DFT results

rSCAN run on YNi₄Si₆ [I-42m] (remark: doubtful: it includes the strain energy of another functional's geometry) finished: formation energy = -0.42 eV atom⁻¹
HSE06 run on Mo₃Cu [Pm-3n] (remark: doubtful: it includes the strain energy of another functional's geometry) finished: formation energy = 0.26 eV atom⁻¹
LDA run on MgPbSnS₃ [P3m1] finished: formation energy = -0.86 eV atom⁻¹
SevenNet-l3i5 (machine-learned potential) run on Co₄NiSi₅ [P4/m] finished: formation energy = -0.42 eV atom⁻¹
r2SCAN+D3(BJ) run on W₂VS₄Se₂ [P3m1], in the ferromagnetic phase (remark: doubtful: it includes the strain energy of another functional's geometry) finished: formation energy = -0.93 eV atom⁻¹
optB88-vdW run on SrMgPt4Sn2 [R-3m] (remark: doubtful: it includes the strain energy of another functional's geometry) finished: formation energy = -0.72 eV atom⁻¹
MACE-MPA-0 (machine-learned potential) run on Mg₃La₄Sn [R-3m] finished: formation energy = -0.30 eV atom⁻¹
BEEF-vdW run on Sc₈Ge₂N₂Se₃S [C2/m] finished: formation energy = -1.36 eV atom⁻¹
LAK run on MgLaPd [P-62m] (remark: doubtful: it includes the strain energy of another functional's geometry) finished: formation energy = -0.62 eV atom⁻¹
MACE-MPA-0 (machine-learned potential) run on Ag2B [P63/mmc] finished: formation energy = 0.75 eV atom⁻¹
optB88-vdW run on IrGe [P6₃mc] finished: formation energy = 0.20 eV atom⁻¹ [observed: IrGe (Pnma): formation enthalpy -66.21 kJ/mol (direct synthesis calorimetry)]
HSE06 run on TaRh [Pnma] finished: formation energy = -0.57 eV atom⁻¹
HSE06 run on Si2SO3 [P1], P1 order with 42% unlike pairs finished: formation energy = -2.33 eV atom⁻¹
PBEsol run on FePtNi14 [Amm2] finished: formation energy = -0.01 eV atom⁻¹
HSE06 run on Pb₂SnZnS₄ [Pm] finished: formation energy = -0.51 eV atom⁻¹
SCAN run on KWOsO6 [P312] finished: formation energy = -1.75 eV atom⁻¹